DFT results

* BaAl2O4 (space group P6322): HSE06 hybrid DFT theoretical widest gap near the Fermi level 5.603 eV, theoretical gap between filled and empty levels 5.603 eV; vs measured: BaAl2O4 (P63): band gap 5.8 eV (approximate)
* LiBaP (space group P-6m2), (11-20) surface, 17.5 Å film: r2SCAN meta-GGA mean distance to the nearest neighbour 2.722 Å, distance between the film's outermost nuclei 15.69 Å, shortest distance between two atoms 2.354 Å
* W2Mo2Ru10AgIr (space group Imm2): DFT (PBEsol) longitudinal speed of sound in a polycrystal 6.356 km/s, transverse speed of sound in a polycrystal 3.602 km/s, elastic Debye temperature 494.8 K
* ScNiSn, (100) film, about 10 Å thick, with Si for the outermost Sn: DFT (PBEsol) density of states within about 0.2 eV of the Fermi level 0.578 states/eV per atom
* Nb4AlC2As (space group P-6m2), Al_i (q = 0) center, 32-atom cell: DFT-LDA density of states within about 0.4 eV of the Fermi level 0.396 states/eV per atom
* chalcopyrite ZnSnP2 (space group I-42d), F_P center, 1 in 16: r2SCAN meta-GGA lattice constant c 11.12 Å, mean distance from the doped site to its 4 nearest neighbours 2.504 Å, change in volume per atom -1.585 %
* MoCo3Ge4 (space group R3): DFT (PBEsol) formation energy -0.18 eV per atom
* ordered MoS1.5Te0.5 (space group C2/m), V_Mo (q = 0) center (next to 4 S and 2 Te), 24-atom cell: DFT-LDA theoretical gap between filled and empty levels 0.061 eV
* C-type Y2O3, Ba_Y center (site 1 of 2), 1 in 16: SOGGA net spin moment of the cell 0.996 μB, largest spin moment on one atom 0.064 μB
* TlTaSe3 (space group Pnma), (001) surface, 22.1 Å film: r²SCAN+D3(BJ)-ATM ionization energy 5.29 eV
* RuRh4Al5 (space group P4/mmm), (110) surface, 6.3 Å film: PET-MAD-S 1.6 (machine-learned potential) surface energy 2.24 J/m²
* weberite-type Ca2Sb2O7: r2SCAN meta-GGA volume 12.8 Å³ per atom; vs measured: Ca2Sb2O7 (Fd-3m): volume 12.27 Å³/atom (diffraction)
* Hf2TaZr3GaBi2 (space group Amm2): MACE-MPA-0 (machine-learned potential) bulk modulus 106 GPa
* CuHgSI (space group Pna21): DFT (PBEsol) volume 25.4 Å³ per atom; vs measured: volume 26.18 Å³/atom (diffraction)
* Ru4IrNiAl4 (space group P4mm), (110) surface, 8.3 Å film: DFT-LDA theoretical band gap 0.00 eV
* Hf2IrSi2 (space group P4/mbm): r2SCAN meta-GGA volume 16.1 Å³ per atom
* In4SbTe3 (space group I4/mmm), (100) surface, 9.2 Å film: DFT (PBEsol) theoretical band gap 0.00 eV
* VCr2Rh5 (space group I4/mmm): SevenNet-0 (machine-learned potential) bulk modulus 238 GPa
* Ca2Pt3NiGe4 (space group P-4m2): v2-sregTM density of states within about 0.4 eV of the Fermi level 0.499 states/eV per atom
* HfZr2Co3 (space group P-3m1), Sc_Zr center (site 1 of 3), 1 in 12: DFT (PBEsol) (remark: doubtful) density of states within about 0.4 eV of the Fermi level 0.956 states/eV per atom, spin polarisation near the Fermi level 1.42 %, net spin moment of the cell 0.376 μB, largest spin moment on one atom 0.674 μB
* MgCu2In (space group P63/mmc), Ni_Cu center, 1 in 12: r2SCAN meta-GGA lattice constant a 4.363 Å, lattice constant c 7.954 Å, mean distance from the doped site to its 11 nearest neighbours 2.728 Å, change in volume per atom -0.616 %
* A-type Ho2O3: HSE06 hybrid DFT (remark: not the ground state) magnetic moment 1.60 μB per atom
* RbMnCl2Br (space group I4/mcm), Br_Mn (q = 0) center, 40-atom cell: r2SCAN meta-GGA net spin moment of the cell 2 μB, largest spin moment on one atom 4.563 μB
* Mg2C (space group P-3m1): DFT (PBEsol) density of states within about 0.4 eV of the Fermi level 0.314 states/eV per atom